DFT results

compound	symmetry	system	functional	result	expt.
Cd₃Ga₂O₈Sn	Cm	-	LDA	lattice parameter along the a axis 18.00 Å; length of lattice vector b 3.316 Å; c-axis length 5.892 Å; ∠(a, c) of the conventional cell 97.10 degrees	-
La2IrAgSb2	R3m	-	PBE	lattice parameter along the a axis 4.748 Å; c-axis length 25.79 Å	-
rock-salt titanium carbide	Fm3̄m	-	PBEsol	lattice parameter along the a axis 4.293 Å; density ρ 5.026 g cm⁻³; average nearest-neighbour interatomic distance 2.147 Å; mean interatomic distance between carbon and its 6 nearest neighbouring atoms 2.147 Å	a = 4.327 Å, density 4.9 g/cm³ (whisker)
S₃TaTeW	P3m1	-	rev-vdW-DF2	lattice parameter along the a axis 3.340 Å; c-axis length 12.61 Å	-
GST124 (GeSb₂Te₄)	R3m	Bi_Te center (next to 3 Sb), 1 out of 16	rev-vdW-DF2	lattice parameter along the a axis 4.264 Å; c-axis length 41.37 Å; mean dopant-site bond length (CN = 3) 3.034 Å; ΔV_atom/V_atom -0.448 %	-
CoNiSi₄	I4₁/amd	-	PBE	lattice parameter along the a axis 5.399 Å; c-axis length 10.75 Å; density ρ 4.874 g cm⁻³; average nearest-neighbour interatomic distance 2.327 Å; minimum atomic pair distance r_min 2.324 Å	-
MoFe2B4	-	(001) film, about 12 Å thick	PBEsol	lattice parameter along the a axis 2.960 Å; length of lattice vector b 3.059 Å; average nearest-neighbour interatomic distance 1.933 Å; thickness t measured between outermost atomic centres 10.79 Å	-
SiTe2	I-42d	-	PBEsol	lattice parameter along the a axis 6.265 Å; c-axis length 9.826 Å; density ρ 4.879 g cm⁻³; average nearest-neighbour interatomic distance 2.523 Å; minimum atomic pair distance r_min 2.523 Å	SiTe2 (CdI2 type, P-3m1): density 4.39 g/cm³ (pycnometry)
zinc-blende mercury sulfide	-	-	PBEsol	lattice parameter along the a axis 5.889 Å; density ρ 7.566 g cm⁻³; average nearest-neighbour interatomic distance 2.550 Å; minimum atomic pair distance r_min 2.550 Å	a = 5.85 Å (cF8), density 7.73 g/cm³ (β (black), powder)
Si₃Sn	R3m	Ga_Si center (next to 3 Si and 1 Sn), +3% (0001) biaxial strain ({111} of the parent cubic lattice), 1 out of 21 replaced	PBEsol	lattice parameter along the a axis 4.156 Å; c-axis length 19.70 Å; mean dopant-site bond length (CN = 4) 2.547 Å; ΔV_atom/V_atom 0.536 %	-
aluminum nitride (AlN)	-	-	PBE	lattice parameter along the a axis 3.136 Å; c-axis length 5.028 Å	a = 3.11, c = 4.97 Å (wurtzite)
Co₄Fe₃Ni₅	Pmmm	Ga_Ni center (site 3 of 3), 10% Ga-doped	PBE	lattice parameter along the a axis 3.507 Å; length of lattice vector b 3.615 Å; c-axis length 10.62 Å; mean dopant-site bond length (CN = 12) 2.539 Å; ΔV_atom/V_atom 0.960 %	-
Bi3SbSe3Te3	-	sheet	PBEsol	lattice parameter along the a axis 4.200 Å; length of lattice vector b 7.288 Å; average nearest-neighbour interatomic distance 2.915 Å; thickness t measured between outermost atomic centres 7.438 Å; mean interatomic distance between bismuth and its 6 nearest neighbouring atoms 3.055 Å	-
hcp iridium	-	-	PBEsol	lattice parameter along the a axis 2.721 Å; c-axis length 4.411 Å	-
NaMo3S3	P63/m	Ag substituting for Na, 1 in 4	PBE	lattice parameter along the a axis 8.427 Å; c-axis length 4.435 Å; mean dopant-site bond length (CN = 12) 3.291 Å; ΔV_atom/V_atom -2.168 %	-
GePt₂Si	Pmn2₁	-	PBE	lattice parameter along the a axis 3.653 Å; length of lattice vector b 5.806 Å; c-axis length 6.078 Å; density ρ 12.64 g cm⁻³; average nearest-neighbour interatomic distance 2.482 Å; minimum atomic pair distance r_min 2.439 Å	-